DFT results

With PBEsol, we obtain for the (100) surface of Sc3Al2N5 [C2/m] (17.6 Å film) an IP of 4.07 eV.

With PBE, we obtain for BaAg2SnS4(001) surface [I222, No. 23] (12.5 Å thick film) a mean NN distance of 2.541 Å, a vertical distance between the film's topmost and bottommost nuclei of 11.18 Å and a minimum nearest-neighbour distance of 2.387 Å.

With PBEsol, we obtain for CaF2(010) surface [Pmc2_1, No. 26] (12.5 Å thick film) an electron affinity χ of 1.93 eV.

With revPBE, we obtain for ordered Cd0.5Hg0.5Se(11-20) surface [P3m1, No. 156] (4.3 Å thick film) (remark: doubtful: it includes the strain energy of another functional's geometry) a specific surface energy of 0.11 J/m².

With r2SCAN, we obtain for ordered Hf0.5Zr0.5C [R-3m, No. 166] a DOS within ~0.4 eV of EF of 0.136 states/eV per atom.

Calculations on the (100) surface of Pt2Si [I4/mmm] (4.0 Å film) with PBE yield a specific surface energy of 1.47 J/m².

Calculations on indium at the silicon position (InSi) (site 5 of 5) in ordered Ge0.375Si0.625 [P1, No. 1] (1 in every 20 substituted) with PBEsol yield a unit-cell parameter a of 3.944 Å, a lattice parameter b of 6.433 Å, a lattice constant c of 7.385 Å, an average distance from the dopant site to its 4 nearest neighbors of 2.537 Å and a volume change per atom of 1.744 %.

Calculations on a sheet of WTe2 [Pmn21] (1 layer) with LDA yield a WF of 3.93 eV. In experiments on WTe2 (Pmn21), the work function is 4.9 eV ((001) face, laser ARPES).

Calculations on W2S3Se [P3m1] with LDA yield a calculated widest band gap in the vicinity of the Fermi level of 0.900 eV and a calculated energy gap between occupied and unoccupied states of 0.900 eV.

With PW91, we obtain for K2NiO2 [I4/mmm, No. 139] (-1% biaxial strain in the (001) plane) a largest local magnetic moment (spin contribution) of 1.264 μB.

Calculations on 4H-Ag [P63/mmc] with PBEsol yield a unit-cell parameter a of 2.870 Å and a lattice constant c of 9.371 Å. In the lab, it shows a = 2.886, c = 10 Å (diffraction).

Calculations on an ultrathin sheet of FeGaCl6 [R3, No. 146] (1-layer) with rev-vdW-DF2 (remark: doubtful: the cells may be in different spin or electronic states, so their differences needn't come from the stated change) yield an IP of 7.38 eV.

With LDA, we obtain for hcp Cd(0001) surface (15.9 Å thick film) (remark: doubtful: the k-mesh, or the interpolation on it, may be too coarse) a WF of 4.14 eV. Experimentally, Cd (P63/mmc) has a work function of 4.08 eV.

With PBE+D3, we obtain for silicon at the aluminum position (SiAl) in MgInAlO4 [R3m, No. 160] (1 in every 4 substituted) (remark: doubtful: it includes the strain energy of another functional's geometry) a substitution energy of 2.54 eV.

Calculations on Ti3MoN2 [Imm2] with PBEsol yield a DOS within ~0.2 eV of EF of 0.700 states/eV per atom.

Calculations on a neutral germanium antisite on the carbon site (GeC) in SnSi2CGe2 [P3m1, No. 156] (24-atom cell, chemical potentials of the pure elements) with PET-MAD-S 1.6 (machine-learned potential) yield a ΔEf of -0.60 eV.

With PBEsol, we obtain for the (100) surface of IrPtSi2 [Pmn21] (7.1 Å film) a DOS within ~0.4 eV of EF of 0.439 states/eV per atom.

With r2SCAN, we obtain for the (11-20) surface of Al2CS [R3m] (6.9 Å film) an IP of 4.91 eV.

With HSE06, we obtain for rosiaite-type CaSb2O6(11-20) surface (8.0 Å thick film) an IP of 8.31 eV.

With HSE06@PBE, we obtain for an ultrathin sheet of SnPtS4 [C2/m, No. 12] (1-layer) a calculated energy gap of 2.06 eV.

Calculations on ordered Hf0.5Zr0.5Se2 [P2_1/m, No. 11] with PBE yield a calculated minimum vertical band gap of 0.730 eV.

With optB88-vdW, we obtain for a (110)-oriented surface of ferrite (Fe) (4.0 Å thick film) (remark: doubtful: it includes the strain energy of another functional's geometry) a specific surface energy of 2.80 J/m². When Fe (δ, Im-3m) is measured, the mean surface energy is 2.08 J/m² (solid at melting point).

Calculations on ordered Ga0.4Al0.6Sb [Imm2, No. 44] with LAK yield a calculated energy gap of 1.30 eV.

With r2SCAN, we obtain for InGaAlAs3(010) surface [Imm2, No. 44] (4.1 Å thick film) a mean NN distance of 2.430 Å, a vertical distance between the film's topmost and bottommost nuclei of 3.098 Å and a minimum nearest-neighbour distance of 2.384 Å.